According to HSE, CaHgGe (space group P4/nmm) has a theoretical band gap of 0.00 eV.
At the GGA-PBEsol level, Mn5Fe2Co3 (space group P4/mmm) (+2% biaxial strain in the (100) plane) (remark: doubtful: the average over energy may be far from the value at the Fermi level itself, and can even change the other way) shows a density of states within about 0.2 eV of the Fermi level of 0.976 states/eV per atom.
At the r²SCAN level, Mg5TaO6 (space group C2/m) shows a Poisson's ratio (Hill average) of 0.263, a longitudinal speed of sound in a polycrystal of 7.066 km/s, a transverse speed of sound in a polycrystal of 4.008 km/s and an elastic Debye temperature of 618.9 K.
According to rev-vdW-DF2, AgC4N3 (space group Ima2) (at 6 GPa) has a lattice constant a of 8.476 Å, a lattice constant b of 8.421 Å, a lattice constant c of 5.607 Å, a density of 3.285 g/cm³, a mean distance to the nearest neighbour of 1.311 Å and a shortest distance from N to its first shell of neighbours of 1.165 Å. When AgC4N3 (Ima2) is measured, a = 8.064, b = 9.777, c = 6.279 Å (single crystal, 100 K, single-crystal X-ray diffraction, on the paper's own axes).
According to r²SCAN, Ca3NiMnO6 (space group R-3c) (-2.4% biaxial strain in the (11-20) plane) (remark: not the ground state) has a largest spin moment on one atom of 2.729 μB, a median energy of the optical transitions of 7.070 eV, an energy relative to the unstrained cell of 13.06 meV/atom and a mean in-plane stress, positive in tension of -7.622 GPa. In the lab, unstrained Ca3NiMnO6 (R-3c) shows an ordered moment of 2.2 μB (for Mn, neutron powder diffraction).
At the PET-MAD-S 1.6 (machine-learned potential) level, CsRb2Ag3As2 (space group R-3m) shows a lowest optical phonon at the zone centre (negative if imaginary) of 48.05 cm⁻¹.
At the HSE level, Ba5Bi2OSe (space group P4/mmm) shows a theoretical band gap of 1.05 eV.
At the HSE level, KVCl6 (space group F-43m) shows a theoretical band gap of 1.99 eV.